Simulation summary

At the hybrid DFT (HSE06) level, hexagonal GeSe (P6$_{3}$/mmc) ((10-10) biaxial strain, ε = -2.4%) shows a mean density of states in a window of roughly ±0.2 eV centred on E$_{F}$ of 0.046 states/eV per atom, a strain energy of 9.611 meV per atom and a mean biaxial stress (tension positive) of -2.918 GPa. At the DFT (r2SCAN) level, tetragonal strontium lithium germanide SrLi$_{4}$Ge$_{3}$ (P4/mmm) shows a mean density of states in a window of roughly ±0.2 eV centred on E$_{F}$ of 0.439 states/eV per atom. At the hybrid DFT (HSE06) level, hexagonal intermetallic CaCdSn (P6$_{3}$/mmc) shows a mean density of states in a window of roughly ±0.2 eV centred on E$_{F}$ of 0.160 states/eV per atom. According to DFT (PBEsol), orthorhombic Fe$_{4}$Sr$_{2}$GeP$_{3}$ (Amm2) (shear strain of +0.75% between the [100] and [010] directions) has a mean density of states in a window of roughly ±0.2 eV centred on E$_{F}$ of 0.535 states/eV per atom, a strain energy of 0.226 meV per atom and a shear stress component of 0.620 GPa. At the DFT (PBEsol) level, tetragonal intermetallic RhCo$_{6}$Pt (P4/mmm) ((100) biaxial strain, ε$_{∥}$ = -4.5%, ε$_{⊥}$ = 0) shows a mean density of states in a window of roughly ±0.2 eV centred on E$_{F}$ of 1.357 states/eV per atom, a spin polarization P close to the Fermi level of -24.13 %, a maximum local spin moment of 1.572 Bohr magnetons and a mean biaxial stress (tension positive) of -28.68 GPa. According to DFT (LDA), hexagonal molybdenum tungsten carbide MoWC$_{2}$ (P-6m2) has a mean density of states in a window of roughly ±0.2 eV centred on E$_{F}$ of 0.187 states/eV per atom and an average band velocity magnitude at E$_{F}$ of 5.347 10⁵ m/s. According to rev-vdW-DF2, cubic gallium selenide GaSe (Fm-3m) has a mean density of states in a window of roughly ±0.2 eV centred on E$_{F}$ of 0.438 states/eV per atom and an average band velocity magnitude at E$_{F}$ of 9.337 10⁵ m/s. At the DFT (PBEsol) level, orthorhombic intermetallic La$_{4}$Au$_{3}$Ag (Pmm2) shows a mean density of states in a window of roughly ±0.2 eV centred on E$_{F}$ of 0.801 states/eV per atom, a G$_{H}$ of 12.32 GPa, a Hill Young's modulus E$_{H}$ of 34.87 GPa, a Poisson's ratio (Hill) of 0.415, a polycrystalline longitudinal sound velocity of 2.959 km/s and a polycrystalline shear wave velocity of 1.126 km/s. At the SCAN level, orthorhombic Si$_{4}$CSn$_{3}$ (Pmm2) ((001) biaxial strain, ε = -1%) shows a mean density of states in a window of roughly ±0.2 eV centred on E$_{F}$ of 0.121 states/eV per atom. At the MVS level, Sc5Pt4Sn (P4/mmm) shows a mean density of states in a window of roughly ±0.2 eV centred on E$_{F}$ of 0.591 states/eV per atom. According to DFT (PBEsol), Zr5Cu3 (P4/mmm) (+1% biaxial strain in the (001) plane) has a mean density of states in a window of roughly ±0.2 eV centred on E$_{F}$ of 0.837 states/eV per atom, a strain energy of 1.480 meV per atom and a mean biaxial stress (tension positive) of 1.169 GPa. At the DFT (r2SCAN) level, orthorhombic intermetallic Ta$_{3}$W$_{3}$Ti$_{2}$ (Immm) (at 8 GPa) shows a mean density of states in a window of roughly ±0.2 eV centred on E$_{F}$ of 0.975 states/eV per atom. According to hybrid DFT (HSE06), rutile-type PdF$_{2}$ (initial structure: rutile) has a mean density of states in a window of roughly ±0.2 eV centred on E$_{F}$ of 0.212 states/eV per atom. According to DFT (LDA), Ta2Ir2Al (P4/mbm) (on the lattice of Ta2Co2Al) has a mean density of states in a window of roughly ±0.2 eV centred on E$_{F}$ of 0.483 states/eV per atom. At the hybrid DFT (HSE06) level, HfZrW2Si2 (Amm2) (on the lattice of HfTiW2Si2) shows a mean density of states in a window of roughly ±0.2 eV centred on E$_{F}$ of 0.319 states/eV per atom. At the DFT (r2SCAN) level, monoclinic intermetallic NiPtBi$_{3}$ (P2$_{1}$/m) (at 6 GPa) shows a mean density of states in a window of roughly ±0.2 eV centred on E$_{F}$ of 0.438 states/eV per atom. According to rev-vdW-DF2, cubic scandium magnesium zinc oxide Sc$_{6}$MgZnO$_{2}$ (Fm-3m) ((110) biaxial strain, ε = +1.6%) has a mean density of states in a window of roughly ±0.2 eV centred on E$_{F}$ of 0.497 states/eV per atom. According to N12, rhombohedral intermetallic IrNi$_{3}$Ag$_{4}$ (R3m) has a mean density of states in a window of roughly ±0.2 eV centred on E$_{F}$ of 1.035 states/eV per atom, a spin polarization P close to the Fermi level of -35.76 % and a maximum local spin moment of 0.482 Bohr magnetons. At the DFT (PBEsol) level, Fe4CoSi2 (R-3m) (on the lattice of Fe4CoGe2) shows a mean density of states in a window of roughly ±0.2 eV centred on E$_{F}$ of 0.479 states/eV per atom, a spin polarization P close to the Fermi level of 13.50 % and a maximum local spin moment of 2.360 Bohr magnetons. At the hybrid DFT (HSE06) level, orthorhombic intermetallic HfMo$_{5}$ (Cmmm) shows a mean density of states in a window of roughly ±0.2 eV centred on E$_{F}$ of 0.380 states/eV per atom, a G$_{H}$ of 114.9 GPa, a Hill Young's modulus E$_{H}$ of 298.1 GPa, a Poisson's ratio (Hill) of 0.297, a polycrystalline longitudinal sound velocity of 5.943 km/s and a polycrystalline shear wave velocity of 3.193 km/s. At the DFT (LDA) level, NiZr4N5 (I4/m) shows a mean density of states in a window of roughly ±0.2 eV centred on E$_{F}$ of 0.502 states/eV per atom, a spin polarization P close to the Fermi level of -37.48 % and a maximum local spin moment of 0.919 Bohr magnetons. According to DFT (LDA), orthorhombic lead copper oxide Pb$_{3}$Cu$_{2}$O$_{5}$ (Immm) has a mean density of states in a window of roughly ±0.2 eV centred on E$_{F}$ of 0.269 states/eV per atom. At the mBEEF level, orthorhombic intermetallic Cr$_{3}$Fe$_{5}$ (Cmmm) ((001) biaxial strain, ε = -1%) (remark: doubtful) shows a mean density of states in a window of roughly ±0.2 eV centred on E$_{F}$ of 0.818 states/eV per atom, a spin polarization P close to the Fermi level of -36.04 % and a maximum local spin moment of 2.272 Bohr magnetons. According to DFT (r2SCAN), rhombohedral lanthanum ruthenium iron oxide LaRu$_{2}$FeO$_{6}$ (R3) ((0001) biaxial strain, ε = +1.2%) has a mean density of states in a window of roughly ±0.2 eV centred on E$_{F}$ of 0.413 states/eV per atom, a spin polarization P close to the Fermi level of -99.62 %, a maximum local spin moment of 3.913 Bohr magnetons, a strain energy of 2.447 meV per atom and a mean biaxial stress (tension positive) of 2.896 GPa. According to DFT (PBEsol), rhombohedral platinum copper germanide Pt$_{3}$CuGe$_{6}$ (R-3m) (ε_[0001] = +3%, uniaxial) has a mean density of states in a window of roughly ±0.2 eV centred on E$_{F}$ of 0.351 states/eV per atom, a strain energy of 7.441 meV per atom and an applied uniaxial stress (σ > 0 for tension) of 4.540 GPa. At the LDA (VWN) level, cubic titanium iridium nitride Ti$_{3}$IrN (Pm-3m) shows a mean density of states in a window of roughly ±0.2 eV centred on E$_{F}$ of 0.826 states/eV per atom. According to DFT (r2SCAN), cubic intermetallic MgYIr$_{4}$ (F-43m) has a mean density of states in a window of roughly ±0.2 eV centred on E$_{F}$ of 0.874 states/eV per atom, a G$_{H}$ of 61.11 GPa, a Hill Young's modulus E$_{H}$ of 167.4 GPa, an elastic stiffness c11 of 256.0 GPa, an elastic stiffness c12 of 192.9 GPa and an elastic stiffness c44 of 94.87 GPa. According to r²SCAN+D3(BJ), monoclinic PtNbS$_{2}$Se$_{2}$ (Pm) has a mean density of states in a window of roughly ±0.2 eV centred on E$_{F}$ of 0.504 states/eV per atom. According to vdW-DF3-opt2, orthorhombic nickel selenide Ni$_{3}$Se$_{2}$ (Cmcm) has a mean density of states in a window of roughly ±0.2 eV centred on E$_{F}$ of 0.808 states/eV per atom. According to HISS, orthorhombic intermetallic Zr$_{3}$Nb$_{3}$Ir$_{2}$ (Pmm2) has a mean density of states in a window of roughly ±0.2 eV centred on E$_{F}$ of 0.622 states/eV per atom. At the DFT (LDA) level, orthorhombic intermetallic FeNi (Pmma) (constrained to the FePd lattice) shows a mean density of states in a window of roughly ±0.2 eV centred on E$_{F}$ of 1.072 states/eV per atom, an average band velocity magnitude at E$_{F}$ of 2.600 10⁵ m/s, a spin polarization P close to the Fermi level of -66.63 %, a maximum local spin moment of 2.691 Bohr magnetons, a magnetocrystalline anisotropy per atom (positive favours an easy axis over an easy plane) of 0.072 meV per atom and an E$_{MCA}$/V (easy axis positive) of 0.910 MJ/m³. Experimentally, unstrained FeNi (L1_0, P4/mmm) has a magnetic anisotropy constant of 1.3 MJ/m³ (298 K). Experimentally, unstrained FeNi (alloy, Fm-3m) has an ordered moment of 2.6 μB (for Fe, neutron diffuse scattering). According to DFT (PBEsol), tetragonal manganese palladium phosphide MnPdP (P4/nmm) has a mean density of states in a window of roughly ±0.2 eV centred on E$_{F}$ of 0.716 states/eV per atom, a spin polarization P close to the Fermi level of -59.11 %, a maximum local spin moment of 2.274 Bohr magnetons, a magnetocrystalline anisotropy per atom (positive favours an easy axis over an easy plane) of -0.097 meV per atom, an E$_{MCA}$/V (easy axis positive) of -1.171 MJ/m³ and a M$_{orb}$ for the most magnetic atomic species of 0.008 Bohr magnetons.